Simulation summary

vacancy-ordered double perovskite Cs$_2$TeCl$_6$
functional: PBE0@PBE
calculated largest spacing between adjacent energy levels near the Fermi level: 4.203 eV
calculated gap between the highest occupied and lowest unoccupied levels: 4.203 eV
lab value: optical gap = 2.51 eV (powder, optical absorption edge)

K$_5$CuSb$_2$ [R$\bar{3}$m, #166], Zn$_\text{Cu}$ defect, 1 out of 4
functional: HSE
calculated largest spacing between adjacent energy levels near the Fermi level: 1.150 eV
calculated gap between the highest occupied and lowest unoccupied levels: 0.000 eV

In3AlSe6 [Cm]
functional: DD-r2SCANH
calculated largest spacing between adjacent energy levels near the Fermi level: 1.375 eV
calculated gap between the highest occupied and lowest unoccupied levels: 1.375 eV

Na$_5$MoNO$_4$ [Cmcm, #63], P$_\text{N}$ defect, 1 out of 4
functional: RS-DDH
calculated largest spacing between adjacent energy levels near the Fermi level: 4.485 eV
calculated gap between the highest occupied and lowest unoccupied levels: 4.485 eV